Computed values

crystal	space group	system	method	remark	result	measured
CsK5P2	P3m1	on the lattice of RbK5P2	PBEsol	-	shear modulus (Hill average) 6.46 GPa; Young's modulus (Hill average) 17.17 GPa; elastic constant C11 25.89 GPa; elastic constant C12 15.71 GPa; elastic constant C13 7.30 GPa	-
Zr2PtS6	P-3m1, no. 164	-	HSE06	-	computed band gap 1.3 eV	-
rutile-type RuO2	-	-	SevenNet-l3i5 (machine-learned potential)	-	volume 11 Å³ per atom	volume 10.45 Å³/atom (diffraction)
Zr2Ti3Cr	R-3m, no. 166	-	PBEsol	-	density of states within about 0.2 eV of the Fermi level 1.278 states/eV per atom; spin polarisation near the Fermi level -16.36 %; largest spin moment on one atom 1.075 μB	-
ZrPd2Si3	I4/mmm, no. 139	-	optPBE-vdW	-	volume 17 Å³ per atom	-
anatase TiO2	I41/amd, no. 141	+3.38% shear deformation between [001] and [100]	PBEsol	-	electron effective mass 0.57 electron masses	unstrained TiO2 (anatase, I41/amd): electron mass 1 m_e (single crystal)
Ti5Nb4Al	P4/mmm, no. 123	-	HSE12	doubtful: it relaxed to a cell whose proportions differ from the given one's by over 8%	computed band gap 0.0 eV	-
ordered Mg1.5Cd0.5Ag	P4/mmm, no. 123	-	SevenNet-0 (machine-learned potential)	doubtful: it relaxed to a cell whose proportions differ from the given one's by over 8%	formation energy -0.2 eV per atom	-
VRuCoPd	Pmmm, no. 47	-	HSE06	-	computed band gap 0.0 eV	-
stannite Cu2MnSnS4	-	-	HSE06	-	largest spin moment on one atom 4.361 μB	ordered moment 4.28 μB (for Mn, at 2 K, by neutron diffraction, on a single crystal)
ordered BiInSe2Te0.25S0.75	Pm, no. 6	-	PET-MAD-S 1.6+D3(BJ) (machine-learned potential)	-	lowest optical phonon at the zone centre (negative if imaginary) 14.21 cm⁻¹	-
Cu6PNbS8	P-4m2, no. 115	-	HSE06	-	computed smallest direct gap 2.620 eV	-
Y3FeAl5	P-62m	-	SOGGA	not the ground state	volume 20 Å³ per atom	-
Sc3AsOS2	C2/m, no. 12	-	MACE-MPA-0 (machine-learned potential)	-	volume 19 Å³ per atom	-
TiMnO3	R3c	-0.8% biaxial strain in the (0001) plane	rigid-ion Morse (force field)	-	volume 11 Å³ per atom	unstrained TiMnO3 (R-3): volume 10.89 Å³/atom (diffraction)
ScAg5	C2/m, no. 12	biaxial ε∥ = +1%, (010) plane	r2SCAN	-	longest distance from Ag to its first shell of neighbours 3.060 Å; strain normal to the (010) plane -1.625 %	-
Ta2Ge3	C2/m, no. 12	-	PBEsol	-	formation energy -0.2 eV per atom	-
Nb2Ni	P4/nmm	on the lattice of Nb2Pd	r2SCAN+rVV10	-	density of states within about 0.2 eV of the Fermi level 0.990 states/eV per atom	-
NbCrB2	Amm2, no. 38	-	RPA@r2SCAN	-	formation energy -0.6 eV per atom	-
ReMoSe4	Cmm2, no. 35	-	rev-vdW-DF2	-	formation energy -0.4 eV per atom	-
BeCuGaSe3	Cc, no. 9	biaxial ε∥ = -0.5%, (001) plane	r2SCAN	-	electron effective mass 0.16 electron masses	-
H8Co3P2O12	P21/c, no. 14	-	PBEsol	-	lowest optical phonon at the zone centre (negative if imaginary) 77.25 cm⁻¹	-
ZrSn2S3Se3	Cm, no. 8	-	AK13	doubtful	hole mass (harmonic mean over directions) 0.475 m_e	-
Zr5S8	R-3m, no. 166	-	r2SCAN	-	formation energy -1.9 eV per atom	-